W2MoS3Se3 (space group Cm) / r²SCAN+D3(BJ) / volume per atom 19 Å^3/atom
rhombohedral ordered Mg0.5Cd0.5Sn0.5Ge0.5O3 (space group R3) / GGA-PBEsol / volume per atom 11 Å^3/atom
triclinic Sn3HfGe2Si2O16 (space group P1) / GGA-PBEsol / volume per atom 17 Å^3/atom
wurtzite CuCl / CHGNet 0.3.0 (machine-learned potential) / volume per atom 20 Å^3/atom; vs measured: volume = 21.25 Å³/atom (diffraction)
cubic Si3C5 (space group P-43m) / GFN1-xTB (tight binding) / volume per atom 10 Å^3/atom
tetragonal ZrHfLaNaO6 (space group I-4) / r²SCAN / volume per atom 13 Å^3/atom
Cu2NiO4 (space group Imma) / SevenNet-0 (machine-learned potential) (remark: doubtful: it relaxed to a cell whose proportions differ from the given one's by over 8%) / volume per atom 10 Å^3/atom
orthorhombic CrCS (space group Pmn21) / SevenNet-l3i5 (machine-learned potential) (remark: doubtful: it relaxed to a cell whose proportions differ from the given one's by over 8%) / volume per atom 11 Å^3/atom
orthorhombic MnP / SevenNet-0 (machine-learned potential) / volume per atom 12 Å^3/atom; vs measured: volume = 12.34 Å³/atom (diffraction)
trigonal Sc3In3Ga2BAl3N12 (space group P3) / r²SCAN / volume per atom 12 Å^3/atom
NaBiZrTiO6 (space group Cm) / GGA-PBE / volume per atom 17 Å^3/atom
monoclinic ordered In0.75Al0.125Ga0.125As0.5Sb0.5 (space group Pm) / GGA-PBE / volume per atom 31 Å^3/atom
cubic ordered Si0.375Ge0.625 (space group P-43m) / DFT-LDA / volume per atom 21 Å^3/atom
tetragonal PbInPd6 (space group P4/mmm) / GGA-PBE / volume per atom 17 Å^3/atom
cubic Al4AgCu3Sc8 (space group Pm-3m) / DFT-LDA / volume per atom 18 Å^3/atom
orthorhombic AgCa (space group Cmcm) / vdW-DF-C09 / volume per atom 26 Å^3/atom; vs measured: volume = 27.22 Å³/atom (diffraction)
rutile-type ZrO2 / GGA-PBEsol / volume per atom 13 Å^3/atom; vs measured: ZrO2 (P21/c): volume = 11.70 Å³/atom (diffraction)
Ti2C (space group I41/amd) / MACE-MPA-0 (machine-learned potential) / volume per atom 13 Å^3/atom
tetragonal PtAgNaH4 (space group I-4m2) / r²SCAN / volume per atom 12 Å^3/atom
HfZr2N3 (space group I4/mmm) / MACE-MPA-0 (machine-learned potential) / volume per atom 12 Å^3/atom
BeZn2Te3 (space group Imm2) / r²SCAN / volume per atom 26 Å^3/atom
orthorhombic Ag2Mg (space group Immm) / DFT-LDA / volume per atom 17 Å^3/atom
orthorhombic MoTi (space group Cmme) / DFT-LDA / volume per atom 15 Å^3/atom
rock-salt PbSe (space group Fm-3m) / DFT-LDA / volume per atom 27 Å^3/atom; vs measured: volume = 28.45 Å³/atom (120 K, diffraction)
Ba4Zr2HfPbO12 (space group I4/mmm) / SevenNet-0+D3(BJ) (machine-learned potential) / volume per atom 15 Å^3/atom
tetragonal TlCsClI (space group P4mm) / GGA-PBE / volume per atom 48 Å^3/atom
wurtzite SnC (space group P63mc) / DFT-LDA / volume per atom 15 Å^3/atom
hexagonal ZrAl (space group P-6m2) / SevenNet-0 (machine-learned potential) / volume per atom 20 Å^3/atom
tetragonal Ta4N5 (space group I4/m) / GGA-PBE / volume per atom 11 Å^3/atom
orthorhombic ordered W0.5Mo0.5Te2 (space group Pmn21) / rev-vdW-DF2 / volume per atom 26 Å^3/atom
Tm4CdHgS8 (space group F-43m) / DFT-LDA / volume per atom 23 Å^3/atom
cubic SnCdLi2 (space group Fm-3m) / GGA-PBE / volume per atom 19 Å^3/atom